{"compound": "HfS₃", "space_group": "No. 11", "system": "Ni_S (site 3 of 3), 16.7% Ni substitution", "method": "HISS+SOC", "theoretical widest band gap in the vicinity of the Fermi level [eV]": 0.994, "theoretical energy of the lowest unoccupied state relative to the highest occupied state [eV]": 0.994, "lab value": "undoped HfS3 (ZrSe3 type, P21/m): optical gap 1.95 eV (diffuse reflectance spectroscopy)"}
{"compound": "Lu2Si2O7", "space_group": "C2/m", "method": "OFR2", "theoretical widest band gap in the vicinity of the Fermi level [eV]": 4.652, "theoretical energy of the lowest unoccupied state relative to the highest occupied state [eV]": 4.652, "lab value": "optical gap 7.15 eV (10 K, exciton peak in synchrotron VUV luminescence excitation)"}
{"compound": "PbGe₂Br₆", "space_group": "No. 166", "method": "HSE06 hybrid DFT", "theoretical widest band gap in the vicinity of the Fermi level [eV]": 2.862, "theoretical energy of the lowest unoccupied state relative to the highest occupied state [eV]": 2.862}
{"compound": "Zn₂Hg₃Te₅", "space_group": "No. 22", "system": "As_Te (site 2 of 3), 1 of 15 replaced", "method": "r2SCAN meta-GGA", "theoretical widest band gap in the vicinity of the Fermi level [eV]": 0.213, "theoretical energy of the lowest unoccupied state relative to the highest occupied state [eV]": 0.000}
{"compound": "1T-PtS₂", "system": "Sc_Pt, 1 of 9 replaced", "method": "DFT-LDA", "theoretical widest band gap in the vicinity of the Fermi level [eV]": 0.449, "theoretical energy of the lowest unoccupied state relative to the highest occupied state [eV]": 0.000, "lab value": "undoped PtS2 (P-3m1): band gap 0.95 eV (layer-type structure)"}
{"compound": "W3MoSe3Te5", "space_group": "Cm", "system": "Bi substituting for Se (site 3 of 3), 1 in 6", "method": "HSE06 hybrid DFT", "theoretical widest band gap in the vicinity of the Fermi level [eV]": 0.747, "theoretical energy of the lowest unoccupied state relative to the highest occupied state [eV]": 0.000}
{"compound": "MoCaO₄", "space_group": "No. 15", "system": "Ge_Mo, 1 of 4 replaced", "method": "HISS", "remark": "doubtful", "theoretical widest band gap in the vicinity of the Fermi level [eV]": 3.145, "lab value": "undoped MoCaO4 (tetragonal scheelite, I41/a): band gap 3.79 eV (powder, UV-vis diffuse reflectance)"}
{"compound": "Zn₆CdO₇", "space_group": "No. 5", "system": "Hᵢ⁰, calculated in a cell of 28 atoms", "method": "r²SCAN+D4", "theoretical widest band gap in the vicinity of the Fermi level [eV]": 0.760, "theoretical energy of the lowest unoccupied state relative to the highest occupied state [eV]": 0.000}
{"compound": "HCrO₂", "space_group": "No. 7", "system": "Mn_Cr, 1 of 12 replaced", "method": "DFT-LDA", "theoretical widest band gap in the vicinity of the Fermi level [eV]": 0.346, "theoretical energy of the lowest unoccupied state relative to the highest occupied state [eV]": 0.099, "lab value": "HCrO2 (phase not stated): optical gap 3.0 eV (n-type inner layer of passive film on Cr, pH 8.5 buffer, photocurrent spectroscopy)"}
{"compound": "In6P4AsSb", "space_group": "C2", "method": "HSE12s", "theoretical widest band gap in the vicinity of the Fermi level [eV]": 0.898, "theoretical energy of the lowest unoccupied state relative to the highest occupied state [eV]": 0.898}
{"compound": "KRbS", "space_group": "No. 62", "method": "DFT (PBEsol)", "theoretical widest band gap in the vicinity of the Fermi level [eV]": 2.294, "theoretical energy of the lowest unoccupied state relative to the highest occupied state [eV]": 2.294}
{"compound": "ilmenite NiTiO3", "space_group": "R-3", "system": "Mn substituting for Ti, 12.5% Mn", "method": "DFT (PBEsol)", "remark": "not the ground state", "theoretical widest band gap in the vicinity of the Fermi level [eV]": 0.559, "theoretical energy of the lowest unoccupied state relative to the highest occupied state [eV]": 0.559}